Benchmark for Sn(SeO3)2 (Pa-3)

Density: calculated: PBE 4.23 g/cm³; r2SCAN 4.44 g/cm³; r2SCAN+rVV10 4.57 g/cm³ | measured: 4.534 g/cm³ (α, cubic, single crystal, calculated from X-ray cell)
Lattice constant a: calculated: r2SCAN 8.231 Å; PBE 8.364 Å | measured: 8.172 Å (single crystal, single-crystal X-ray diffraction)